First-principles data

We ran MACE-MPA-0 (machine-learned potential) on TaNbC2 (space group R-3m) (+3.6% biaxial strain in the (0001) plane) and found that its V/N is 11.8 A^3/atom.

We ran PET-OMat-S (machine-learned potential) on monoclinic InGa₄AlN₆ (space group Cm) ((010) biaxial strain, ε = +2%) and found that its V/N is 12.6 A^3/atom.

We ran rev-vdW-DF2 on WMo3SeTe7 (space group P3m1) (+1.5% uniaxial strain along [11-20]) and found that its mean transverse strain ε_trans is -0.319 %.

When monoclinic ScAlSi₂O₇ (space group C2) is calculated with PBEsol, the V/N is 10.5 A^3/atom.

When tetragonal Ba₂InGaO₄F₂ (space group I4/mmm) is calculated with LDA (remark: doubtful), the harmonic mean of the directional hole effective masses is 0.991 m0.

When a sheet of SnPt2TeS2Se3 is calculated with HSE06, the calculated E_g^dir is 2.035 eV.

When trigonal YLuAl₂O₆ (space group P3̄m1) ((0001) biaxial strain, ε = +1.6%) is calculated with LDA, the harmonic mean of the directional hole effective masses is 1.139 m0.

When hexagonal ScN (scandium nitride) (space group P6₃/mmc) is calculated with LDA (remark: without LO-TO splitting), the highest phonon wavenumber at q = 0 (without LO–TO splitting) is 519 1/cm. As measured, ScN (Fm-3m) has a highest zone-centre phonon of 340.7 cm⁻¹ (film, spectroscopic ellipsometry).

We ran PBEsol on TiTaWVC2 (space group Pm) and found that its average DOS within approximately ±0.4 eV of the Fermi level is 0.485 states/eV per atom.

When rhombohedral ScFe₁₂B₆ (space group R3̄m) is calculated with PBE, the heat of formation is -0.26 eV/atom.

We ran r2SCAN+D3(BJ) on AlB4N3As2 (space group Cm) and found that its CBM effective mass is 0.55 m0.

We ran r2SCAN+D3(BJ)-ATM on cubic Sr₂HfGeO₆ (space group Fm3̄m) and found that its static ε_r is 25.2.

We ran PBEsol on trigonal ordered Sn₀.₁₂₅Si₀.₈₇₅ (space group P3m1) and found that its average DOS within approximately ±0.2 eV of the Fermi level is 0.102 states/eV per atom.

When InB2AlN4 (space group P3m1) is calculated with PBE, the crystal density is 4.826 g/cc, the mean nearest-neighbour distance is 1.694 Å, the a is 2.958 Å, the lattice parameter c is 19.94 Å and the mean B-site bond distance (CN = 4) is 1.722 Å.

We ran SevenNet-0 (machine-learned potential) on face-centered cubic cobalt and found that its Hill shear modulus is 56.42 GPa, its VRH Young's modulus is 146.7 GPa, its elastic stiffness constant C11 is 168.6 GPa, its elastic stiffness constant C12 is 99.52 GPa, its elastic stiffness constant C44 is 78.39 GPa and its VRH Poisson's ratio is 0.300. Experimentally, it has a Young's modulus of 199.7 GPa (β (fcc), 298 K), a C11 of 225 GPa (298 K), a C12 of 160 GPa (298 K), a C44 of 92 GPa (298 K) and a Poisson's ratio of 0.337 (β (fcc), 298 K). Experimentally, Co (P63/mmc) has a shear modulus of 77.47 GPa (averaged experimental value referred to 0 K).

We ran PBE on orthorhombic YScInN₃ (space group Imm2) and found that its heat of formation is -1.12 eV/atom.

When tetragonal Zr₂N₂O (space group I4/mmm) is calculated with PBE (remark: doubtful), the CBM effective mass is 0.34 m0.

When tetragonal Sn₃SSeTe (space group I4mm) ((100) biaxial strain, ε = +2%) is calculated with PBEsol, the lattice parameter c is 18.51 Å, the crystal density is 5.876 g/cc, the mean nearest-neighbour distance is 2.838 Å, the shortest center-to-vertex distance in the Se coordination polyhedron is 2.788 Å, the maximum first-shell bond length around selenium is 3.598 Å and the relative change in the (100) interplanar spacing is -1.529 %.

When Sn2GeS3 (space group P-3m1) is calculated with PBE (remark: doubtful), the Hill shear modulus is 35.15 GPa, the VRH Young's modulus is 87.43 GPa, the elastic stiffness constant C11 is 100.1 GPa, the elastic stiffness constant C12 is 27.47 GPa, the elastic stiffness constant C13 is 41.79 GPa and the elastic stiffness constant C33 is 89.71 GPa.

We ran PBEsol on rhombohedral CaTi₄O₈ (space group R3̄m) and found that its average DOS within approximately ±0.4 eV of the Fermi level is 0.475 states/eV per atom.

We ran PBE on orthorhombic Sr₂PtO₂S₂ (space group Imm2) (at a pressure of 3 GPa) (remark: doubtful) and found that its average DOS within approximately ±0.2 eV of the Fermi level is 0.115 states/eV per atom.

We ran SevenNet-0 (machine-learned potential) on tetragonal ordered Hf₀.₅Ti₀.₅O₂ (space group P4/nbm) ((001) biaxial strain, ε = -0.8%) and found that its V/N is 10.4 A^3/atom.

We ran HSE03 on cubic strontium titanate and found that its calculated E_gap is 3.07 eV. In experiments on it, the band gap is 3.2 eV (cubic perovskite).

We ran PET-OMat-S (machine-learned potential) on YInGaSb3 (space group C2/m) and found that its wavenumber of the lowest-lying optical phonon at the Brillouin zone centre (negative if imaginary) is -35.06 1/cm.

When hexagonal Pt₆TiSi₂ (space group P6̄) is calculated with r²SCAN, the V/N is 15.0 A^3/atom.

We ran PBEsol on tetragonal CuGaS₂ (copper gallium sulfide) (space group P4/mmm) and found that its V/N is 15.4 A^3/atom. Experiment gives CuGaS2 (I-42d) a volume of 18.72 Å³/atom (diffraction).

When tetragonal NaCuO (space group I4/mmm) (uniaxial strain ∥ [100]: +3%) is calculated with PBE, the lattice parameter c is 4.723 Å, the crystal density is 3.578 g/cc, the mean nearest-neighbour distance is 2.031 Å, the shortest center-to-vertex distance in the O coordination polyhedron is 1.855 Å, the maximum first-shell bond length around oxygen is 1.857 Å and the mean transverse strain ε_trans is -0.877 %. In experiments on unstrained NaCuO (I4/mmm), a = 8.861, c = 4.666 Å (diffraction).

When monoclinic YLuTa₂O₈ (space group C2) (uniaxial strain ∥ [010]: +3%) is calculated with MACE-MPA-0 (machine-learned potential), the V/N is 12.5 A^3/atom.

We ran PBEsol on SrZrRu6Si4 (space group P6/mmm) (at 2 GPa) and found that its ΔV/V is -0.995 %.

When orthorhombic ordered Mg₀.₅Zn₀.₅O (space group Pmmn) is calculated with PBEsol, the V/N is 9.5 A^3/atom.

When Pd3In2 (space group R-3m) (on the lattice of Li3In2) is calculated with LDA, the average DOS within approximately ±0.2 eV of the Fermi level is 0.445 states/eV per atom.

When trigonal ordered MoSe₀.₅Te₁.₅ (space group P3m1) is calculated with rev-vdW-DF2, the a is 3.476 Å, the lattice parameter c is 13.80 Å, the crystal density is 7.515 g/cc and the mean nearest-neighbour distance is 2.672 Å.